PET-MAD-S 1.6+D3(BJ) (machine-learned potential) gives BeCdSSe (No. 160) an elastic constant C44 of 25.60 GPa, a ν_H of 0.307, a longitudinal sound velocity v_l (polycrystalline) of 4.740 km s⁻¹, an isotropic aggregate V_S of 2.500 km s⁻¹ and a θ_D from the mean sound velocity of 303.1 K. HSE06@PBE predicts that Al2O3 (No. 148) has a calculated VBM–CBM gap of 7.75 eV. Experimentally, Al2O3 (R-3c) has a band gap of 8.8 eV. PBE gives K2NaGaP2 (Ibam) (-3% uniaxial strain along [010]) an electron effective mass m* of 0.17 m₀. MACE-MPA-0 (machine-learned potential) predicts that SnSi3 (P-4m2) (on the lattice of Si3Ge) (remark: without LO-TO splitting) has a maximum zone-center phonon frequency (no LO-TO splitting) of 514 cm-1. rev-vdW-DF2 predicts that MnVS3 (No. 12) has a net spin moment of 0.00 μB per atom. MACE-MPA-0 (machine-learned potential) gives TiTaAl4 (Imma) (+1.5% uniaxial strain along [010]) a total energy per atom referenced to zero strain of 1.254 meV per atom and a uniaxial tensile stress (negative in compression) of 1.705 GPa. SevenNet-l3i5 (machine-learned potential) predicts that ScInO3 (No. 155) (uniaxial strain ε = -0.5% along [1-100]) has a volume of 12.6 Å3/atom. PBEsol predicts that KCsClI (No. 123) (at 0.5 GPa) has a volume of 43.6 Å3/atom.